DFT results

At the DFT-PBEsol level, SrInSnH (P3m1) shows a volume of 24 Å³ per atom.
At the PET-OMat-S (machine-learned potential) level, CsLaS2 (R-3m, no. 166) shows a volume of 33 Å³ per atom.
When PbHfO3 (Pbam) is measured, the volume is 14.10 Å³/atom (100 K, diffraction). According to MACE-MPA-0+D3(BJ) (machine-learned potential), PbHfO3 (Amm2, no. 38) has a volume of 14 Å³ per atom.
According to DFT-PBEsol, TiWMn (I4mm, no. 107) has a volume of 14 Å³ per atom.
According to SG4, chalcopyrite MgGeAs2 has a volume of 24 Å³ per atom.
At the rVV10 level, TaNbTe4 (P3m1) (2 + 2 superlattice) shows a volume of 28 Å³ per atom.
According to DFT-r2SCAN, CaYPd4Si2P2 (Pmn21, no. 31) (2:2 superlattice) has a volume of 17 Å³ per atom.
According to EAM (force field), Co2Cu (I4/mmm, no. 139) has a volume of 11 Å³ per atom.